Calculated properties

| formula | space group | case | method | remark | result | measured |
|---|---|---|---|---|---|---|
| CaHfSb2 | Cm | - | DFT-PBEsol | - | average DOS within approximately ±0.4 eV of the Fermi level 0.311 states/eV per atom; highest zone-center phonon frequency of the computed cell 194.9 cm-1 | - |
| Ni<sub>2</sub>Co<sub>2</sub>PdPt | Imm2 | - | DFT-r2SCAN | - | average DOS within approximately ±0.4 eV of the Fermi level 1.031 states/eV per atom; degree of spin polarisation around E<sub>F</sub> -74.79 %; highest zone-center phonon frequency of the computed cell 406.8 cm-1; maximum local spin moment 2.104 Bohr magnetons | - |
| Ag<sub>7</sub>CuP<sub>4</sub> | P-43m | - | DFT-HSE06 | - | average DOS within approximately ±0.4 eV of the Fermi level 0.369 states/eV per atom; highest zone-center phonon frequency of the computed cell 265.0 cm-1; ΔH<sub>mix</sub> relative to Cu<sub>2</sub>P (Fm-3m) and Ag<sub>2</sub>P (Fm-3m) 19.92 meV per atom | - |
| rock-salt SnSb | Fm-3m | - | AM05 | - | average DOS within approximately ±0.4 eV of the Fermi level 0.416 states/eV per atom | - |
| Cu<sub>3</sub>Rh<sub>2</sub>IrMg<sub>6</sub> | C2/m | under 3 GPa pressure | r2SCAN+SOC | - | average DOS within approximately ±0.4 eV of the Fermi level 0.314 states/eV per atom | - |
| Lu<sub>2</sub>YLa<sub>3</sub>Se<sub>3</sub>S<sub>3</sub> | Cm | - | BEEF-vdW | - | average DOS within approximately ±0.4 eV of the Fermi level 0.531 states/eV per atom; ΔH<sub>mix</sub> relative to LaYSeS (R3m) and LaLuSeS (R3m) 0.858 meV per atom | - |
| FeBe3 | P4/mmm | +1.6% uniaxial strain along [110], other dimensions held | DFT-HSE06 | not the ground state; doubtful: it relaxed to a cell whose proportions differ from the given one's by over 8% | average DOS within approximately ±0.4 eV of the Fermi level 0.230 states/eV per atom; highest zone-center phonon frequency of the computed cell 577.1 cm-1; maximum local spin moment 2.426 Bohr magnetons; ΔE vs. the undeformed cell 1.726 meV per atom; applied uniaxial stress (σ > 0 for tension) 3.832 GPa | - |
| YCu | Pm-3m | - | DFT-PBEsol | - | average DOS within approximately ±0.4 eV of the Fermi level 0.718 states/eV per atom; isotropic shear modulus μ (Hill approximation) 36.97 GPa; polycrystalline Young's modulus (Hill) 95.85 GPa; elastic stiffness constant C<sub>11</sub> 122.0 GPa; elastic stiffness constant C<sub>12</sub> 56.60 GPa; elastic stiffness constant C<sub>44</sub> 40.14 GPa | C11 113.4 GPa (300 K, experiment quoted from Morris et al. 2004), C12 47.7 GPa, C44 31.9 GPa |
| CoFeSrSi<sub>2</sub> | F222 | - | DFT-r2SCAN | - | average DOS within approximately ±0.4 eV of the Fermi level 0.550 states/eV per atom | - |
| InSb | P4/nmm | - | DFT (LDA) | - | average DOS within approximately ±0.4 eV of the Fermi level 0.351 states/eV per atom | - |
| Sn<sub>2</sub>C | I-4m2 | - | DFT (LDA) | - | average DOS within approximately ±0.4 eV of the Fermi level 0.339 states/eV per atom; highest zone-center phonon frequency of the computed cell 644.7 cm-1 | - |
| In<sub>2</sub>Rh | I4/mcm | - | BEEF-vdW | - | average DOS within approximately ±0.4 eV of the Fermi level 0.527 states/eV per atom | - |